We ran r2SCAN+rVV10 on triclinic Ag2Cu2O2(SeO3) in P-1 and found that its net magnetic moment is 0.0 μB per atom.
When rhombohedral Hf2Ti5 in R-3m is calculated with r²SCAN, the energy above competing phases is 59 meV/atom and the states at Fermi level is 0.68 per eV per atom.
When InBi in Pnma is calculated with r2SCAN+rVV10, the volume is 32 Å³ per atom. Experimentally, InBi (P4/nmm) has a volume of 29.88 Å³/atom (diffraction).
When monoclinic La4SbO4I(101) in C2/m is calculated with r2SCAN+D4, the surface energy is 0.8 J/m².
We ran r2SCAN+rVV10 on orthorhombic ZrCoNi2P in Pmmn (remark: the magnetic order is undecided) and found that its net magnetic moment is 0.4 μB per atom.
We ran PBEsol+DMFT at 600 K with a fixed double counting on tetragonal Ni2Pd9CdTe2 in P4/mmm (double counting: fixed, bands: pbesol, kelvin: 600) and found that its magnetic ions' share of the states at the poorer edge of the gap by DMFT, taken as 0 if there is no gap or a wide band sets it is 0.00 %.
We ran r2SCAN+rVV10 on ScZnPS in P3m1 and found that its bulk modulus is 90 GPa.
We ran r2SCAN+U on hexagonal Cu3VO3 in P6_3/mmc (remark: the magnetic order is undecided) and found that its net magnetic moment is 0.3 μB per atom.
We ran r²SCAN on tetragonal MnCu2(111) in P4/nmm and found that its surface energy is 1.7 J/m².
When orthorhombic VNiSi in Pnma is calculated with r²SCAN, the volume is 12 Å³ per atom.
We ran PBEsol on Ti5NiSn2 in I4/mcm and found that its density is 6.59 g/cm³, its energy above competing phases is 21 meV/atom and its states at Fermi level is 1.32 per eV per atom.
We ran r²SCAN on hexagonal Zr2Mn3Ge(10-11) in P6_3/mmc and found that its work function is 3.5 eV.